r2SCAN run on cubic Ni-Nb-Mo compound NiNbMo2 [Fm-3m] finished: incompressibility = 221 GPa
PBEsol run on Na2ZnSnO4 [P-1] finished: electron effective mass = 0.29 mₑ
PBEsol run on Ge2CO2, sheet, -3% biaxial strain in its plane finished: calculated band-gap energy = 1.80 eV
PBEsol run on cubic lithium gold germanide (Li2AuGe) [F-43m] finished: atomic volume = 14.7 Å³/atom [experiment: volume 14.68 Å³/atom (diffraction)]